Simulation summary

GGA-PBE run on HfNbCN (R3m) finished: a = 3.190 Å, c lattice constant = 15.74 Å
SevenNet-l3i5 (machine-learned potential) run on rutile (TiO2), (001) face, 4.4 Å film finished: surface energy = 1.82 J m-2 [observed: TiO2 (rutile, P42/mnm): mean surface energy = 2.2 J/m² (calorimetry)]
DFT-LDA run on 2H-WSSe, two-dimensional structure, 2 layers finished: calculated smallest valence-to-conduction band gap at the same k-point = 1.239 eV [observed: WSSe (alloy, P63/mmc): optical gap = 1.77 eV (1 layer, micro-photoluminescence peak)]
GGA-PBEsol run on SnHfO4 (I41/amd), Sb at the Hf position (Sb_Hf), 1 in 4 (remark: doubtful) finished: net spin magnetic moment per cell = 0.107 Bohr magnetons, highest spin magnetic moment among all atomic sites = 0.014 Bohr magnetons
optB88-vdW run on SnPbSe2 (R-3m), (11-20) face, 8.7 Å film finished: valence band maximum below the vacuum level = 4.74 eV
vdW-DF2 run on wurtzite CdS, (10-10) face, 10.9 Å film finished: valence band maximum below the vacuum level = 6.19 eV [observed: CdS (P63mc): ionisation energy = 7.21 eV]
GGA-PBEsol run on ordered Si0.5Ge0.5O2 (C2221), (110) face, 10.0 Å film (remark: doubtful: the cells may differ in a second way, such as a distortion that only some of them made, so their differences needn't come from the stated change) finished: calculated smallest valence-to-conduction band gap at the same k-point = 3.708 eV
DFT-LDA run on BeTe (F-43m), (110) surface, 9.9 Å film finished: electron affinity χ = 3.93 eV